Simulation summary

[DFT (r2SCAN)] LiZr2N3 [Cmcm]: average volume per atom = 14 Å³/atom
[DFT (r2SCAN)] CaMnSi [P4/nmm]: average volume per atom = 21 Å³/atom; vs experimental value: volume = 20.82 Å³/atom (diffraction)
[DFT (r2SCAN)] Zr16PdAs15 [Im-3m]: average volume per atom = 20 Å³/atom
[DFT (r2SCAN)] Ho5AsS4 [Immm]: average volume per atom = 21 Å³/atom